{"compound": "BaTaO3", "space_group": "Pm-3m", "system": "+2% biaxial strain in the (111) plane, other dimensions held", "method": "DFT-r2SCAN", "density of states within about 0.2 eV of the Fermi energy [states/eV per atom]": 0.247, "strain energy per atom [meV per atom]": 13.80, "average in-plane normal stress (+ tensile, − compressive) [GPa]": 8.085}
{"compound": "NbSi7C8", "space_group": "P3m1", "system": "+3% biaxial strain in the (0001) plane, other dimensions held", "method": "PET-MAD-S 1.6 (machine-learned potential)", "strain energy per atom [meV per atom]": 31.28, "average in-plane normal stress (+ tensile, − compressive) [GPa]": 14.50}
{"compound": "ScPb2TaO6", "space_group": "Amm2", "system": "+0.5% uniaxial strain along [001]", "method": "DFT-PBEsol", "distance from Ta to its farthest first-shell neighbor [Å]": 1.958, "average transverse strain [%]": -0.104}
{"compound": "orthorhombic chromium monoboride", "system": "+1% uniaxial strain along [010]", "method": "r²SCAN+rVV10", "density of states within about 0.2 eV of the Fermi energy [states/eV per atom]": 0.613, "mean magnitude of the group velocity on the Fermi surface [10⁵ m/s]": 3.568, "strain energy per atom [meV per atom]": 1.457, "σ (uniaxial, tension positive) [GPa]": 5.569}
{"compound": "ordered In0.5Ga0.5P", "space_group": "P3m1", "method": "DFT (LDA)", "theoretical minimum direct band gap [eV]": 0.544, "experiment": "In0.5Ga0.5P (alloy, F-43m): band gap = 1.9 eV (295 K)"}
{"compound": "Ni3Sb2PCl", "space_group": "C2", "method": "rev-vdW-DF2", "density of states within about 0.4 eV of the Fermi energy [states/eV per atom]": 0.519}
{"compound": "FeTaO4 (iron(III) tantalate)", "space_group": "P2_1/c", "method": "DFT-PBE", "remark": "doubtful", "m_e* [m0]": 2.52}
{"compound": "IrCu2", "space_group": "P-3m1", "method": "CHGNet 0.3.0 (machine-learned potential)", "softest optical mode frequency at q = 0 (negative if unstable) [cm^-1]": 72.15}
{"compound": "CuGaSSe", "space_group": "Pmm2", "system": "on the lattice of CuInSSe", "method": "HSE03", "theoretical minimum direct band gap [eV]": 0.606, "experiment": "unstrained CuGaSSe (I-42d): band gap = 2.08 eV (experimental value quoted from Samanta)"}
{"compound": "Sn4S5Se3", "space_group": "R3m", "system": "-2.25% uniaxial strain along [1-100]", "method": "PET-OMAD-S (machine-learned potential)", "volume [Å3/atom]": 24}
{"compound": "ordered W0.25Mo0.75Te2", "space_group": "Pmm2", "system": "+2% biaxial strain in the (010) plane", "method": "PBE0@PBE", "theoretical minimum direct band gap [eV]": 1.920}
{"compound": "Fe3AlO6", "space_group": "R3", "method": "rigid-ion Morse (force field)", "bulk modulus K [GPa]": 241}